the (100) ordered W0.5Mo0.5Si2 surface (C2/m, no. 12) (7.8 Å film) was studied in revPBE, where its work function equals 4.33 eV.

Within r2SCAN, Ta2Nb3VN6 (P3m1) is found to have a lattice constant a of 2.921 Å and a lattice constant c of 17.05 Å.

the (001) FeMo2 surface (Fmmm, no. 69) (6.4 Å film) was studied in PBE, where its density of states within about 0.2 eV of the Fermi level equals 1.025 states/eV per atom, its spin polarisation near the Fermi level equals -2.81 % and its largest spin moment on one atom equals 2.400 μB.

Al2As2BGaSb2 (Cm, no. 8) was studied in PET-OMat-S (machine-learned potential), where its volume equals 23.8 Å³ per atom.

the (100) AlN6Sc5 surface (C2/m, no. 12) (13.2 Å film) was studied in PBEsol (remark: doubtful: the gap is so narrow that the bands may be crossed or inverted), where its theoretical smallest direct gap equals 0.039 eV.

Within PBEsol, the (110) body-centered cubic niobium surface (14.0 Å film) is found to have a work function of 4.61 eV. When it is measured, the work function is 4.33 eV ((110) face, photoelectric).

BiSbSeTe2 (Pm, no. 6) was studied in PET-MAD-S 1.6+D3(BJ) (machine-learned potential), where its volume equals 32.1 Å³ per atom.

the (100) Cr2In surface (I4/mmm, no. 139) (9.0 Å film) was studied in r²SCAN+rVV10, where its density of states within about 0.2 eV of the Fermi level equals 0.647 states/eV per atom.

ordered Sc0.75Al0.25N (Pmmm, no. 47) (under +0.75% of biaxial strain in the (100) plane ({110} on the underlying cubic axes)) was studied in PBEsol, where its lattice constant a equals 3.083 Å, its lattice constant b equals 4.450 Å and its lattice constant c equals 6.210 Å.

Within MACE-MPA-0 (machine-learned potential), AlCuHf2O6 (R3, no. 146) is found to have a formation energy of -2.91 eV per atom.

Within PW91, ZrCuInBi (P4/nmm) is found to have a density of states within about 0.2 eV of the Fermi level of 0.437 states/eV per atom.

Within HSE06, a (11-20) film of ScYN2 (about 8 Å thick, with Al for the outermost Sc) is found to have an electron affinity of 1.66 eV.

CGePbSi (I2_12_12_1, no. 24) was studied in PBEsol, where its volume equals 18.9 Å³ per atom.

Within optB88-vdW, a freestanding sheet of S4VW (Pmmn, no. 59) (2 layers) is found to have a density of states at the Fermi level of 0.457 states/eV per atom.

the (100) ordered Hf0.5Ti0.5Ge0.5Si1.5 surface (C2, no. 5) (8.6 Å film) was studied in RPBE (remark: doubtful), where its density of states within about 0.2 eV of the Fermi level equals 0.441 states/eV per atom.

Within PBE, a neutral Al vacancy in LaYAl2O6 (R32) (40-atom cell) is found to have a net spin moment of the cell of 2.999 μB and a largest spin moment on one atom of 0.362 μB.

the (001) Cr3S4-type tricobalt tetraselenide surface (5.3 Å film) was studied in PBEsol, where its work function equals 5.01 eV.

Neutral Zr_Hf in Hf2NbO8Zr (Amm2, no. 38) (24-atom cell) was studied in PW91 (remark: doubtful), where its density of states within about 0.4 eV of the Fermi level equals 0.304 states/eV per atom.

A freestanding sheet of ordered Hf0.5Ti0.5NCl (Pmm2, no. 25) (2 layers) was studied in rev-vdW-DF2 (remark: doubtful), where its ionization potential equals 5.51 eV.

Within PBE, a freestanding sheet of NbSe2 (niobium diselenide) (P6_3/mmc, no. 194) (1 layer) is found to have a work function of 5.51 eV. In the lab, NbSe2 (P63/mmc) shows a work function of 5.9 eV.

Within PBEsol, a (010) slab of alumotantite (aluminum tantalate) (5.6 Å film) is found to have an ionization potential of 7.55 eV.

the (100) ordered Ta0.5Nb0.5N surface (Imm2, no. 44) (10.1 Å film) was studied in PET-OMAD-S (machine-learned potential), where its surface energy equals 3.27 J/m².

Neutral W_Mo in a sheet of ordered W0.5Mo0.5S2 (36-atom cell) was studied in PBE0, where its ionization potential equals 6.65 eV.

Neutral V_Sb (next to 3 Al and 1 Ga) in ordered Ga0.2Al0.8Sb (Cm, no. 8) (50-atom cell) was studied in PBE, where its theoretical gap between filled and empty levels equals 0.000 eV.

Within PBE, ordered HgS0.2Se0.4Te0.4 (R3m, no. 160) is found to have a lowest optical phonon at the zone centre (negative if imaginary) of 15.23 cm⁻¹.

the (010) ordered LiTa0.5Nb0.5O3 surface (Amm2, no. 38) (6.6 Å film) was studied in PBE, where its mean distance to the nearest neighbour equals 1.878 Å, its distance between the film's outermost nuclei equals 6.133 Å and its shortest distance between two atoms equals 1.826 Å.

Within r2SCAN, neutral V_Cu (site 1 of 4) in Cu7Pd (Pmmm, no. 47) (32-atom cell) is found to have a density of states within about 0.4 eV of the Fermi level of 0.299 states/eV per atom.

A (11-20) slab of CrN (chromium nitride) (P-6m2, no. 187) (9.4 Å film) was studied in SevenNet-0 (machine-learned potential), where its surface energy equals 1.36 J/m².

Within HSE06@PBE, a freestanding sheet of ordered SnSe0.25S0.75 (Pm, no. 6) (1 layer) is found to have a theoretical band gap of 1.41 eV. When SnSe0.25S0.75 (alloy, orthorhombic, Pnma) is measured, the smallest direct gap is 1.2 eV (film, UV-Vis transmission).

the (001) rock salt titanium nitride surface (6.3 Å film) was studied in LDA (VWN), where its density of states within about 0.2 eV of the Fermi level equals 0.386 states/eV per atom.

Within PBEsol, the (11-20) ordered In0.5Ga0.5P0.5Sb0.5 surface (R3m, no. 160) (4.2 Å film) is found to have an electron affinity of 3.74 eV.

Within PBE, the (0001) surface of Mg3Sn (P63/mmc) (7.8 Å film) (remark: doubtful: it includes the strain energy of another functional's geometry) is found to have a surface energy of 0.53 J/m².